Calculated properties

With DFT (LDA), we obtain for Mg7La (P4/mmm) (-1% biaxial strain in the (001) plane) (remark: doubtful: it includes the strain energy of another functional's geometry) an energy relative to the unstrained structure of -1.213 meV atom⁻¹.
With DFT (LDA), we obtain for Ga$_{2}$SbBr (P$\bar{6}$m2) a mean atomic volume of 28 Å3/atom.
Calculations on B2 RuTa (Pm$\bar{3}$m) with BLYP yield a mean atomic volume of 17 Å3/atom. In experiments on RuTa (Pm-3m), the volume is 16.19 Å³/atom (diffraction).
Calculations on Mn$_{3}$NiN (P4/mmm) with PET-OMat-S (machine-learned potential) yield a G$_{VRH}$ of 68.65 GPa, an E$_{Hill}$ of 178.4 GPa, an elastic stiffness c11 of 279.5 GPa, an elastic stiffness c12 of 99.47 GPa, an elastic stiffness c13 of 89.55 GPa and an elastic stiffness c33 of 225.0 GPa.
Calculations on In$_{2}$O$_{3}$ (P$\bar{3}$m1) with GW (G₀W₀@PBE) yield a calculated E$_{g}$ of 1.1 eV. Measurements on In2O3 (Ia-3) find an optical gap of 3.75 eV (undoped).
With HSE06@PBE, we obtain for LiBeSb (P6$_{3}$mc) a calculated E$_{g}$ of 1.3 eV.
Calculations on ordered Si$_{0.5}$Ge$_{0.5}$O$_{2}$ (P2$_{1}$/c) (biaxially strained by +2.25% in the (001) plane, cell otherwise fixed) with DFT-r2SCAN yield a conduction-band effective mass of 0.35 mₑ.
With PET-OMAD-S (machine-learned potential), we obtain for ordered Ta$_{0.5}$Nb$_{0.5}$P (Pmm2) an E$_{form}$ of -1.1 eV atom⁻¹.
With GW (G₀W₀@PBEsol), we obtain for zinc-blende Si$_{0.5}$Ge$_{0.5}$ (biaxially strained by +2.4% in the (110) plane) a calculated min. direct gap of 1.840 eV.
With MACE-MPA-0 (machine-learned potential), we obtain for YLuO$_{3}$ (P3m1) (+2.4% uniaxial deformation along [0001], cell otherwise fixed) an energy relative to the unstrained structure of 4.429 meV atom⁻¹ and a σ (uniaxial, tension positive) of 4.376 GPa.
With PET-OMat-S+D3(BJ) (machine-learned potential), we obtain for InAl$_{2}$Sb$_{3}$ (I$\bar{4}$m2) a mean atomic volume of 31 Å3/atom.
Calculations on GaAl5P6 (Cm) with GFN1-xTB (tight binding) yield a mean atomic volume of 22 Å3/atom.
Calculations on ordered K$_{0.5}$Na$_{0.5}$HTe (Pm) with GLLB-SC yield a hole effective mass (harmonic mean over directions) of 0.833 mₑ.
Calculations on Pd$_{4}$Au$_{3}$Ag (C2/m) (biaxially strained by +3% in the (100) plane) with EAM (force field) yield a mean atomic volume of 16 Å3/atom.
Calculations on Ti$_{2}$Nb$_{3}$WN$_{6}$ (P3m1) with DFT-PBEsol yield a mean atomic volume of 10 Å3/atom.
With HSE06@PBE, we obtain for HfSi$_{3}$O$_{8}$ (C2) (in the GeSi$_{3}$O$_{8}$ lattice) a calculated min. direct gap of 7.128 eV.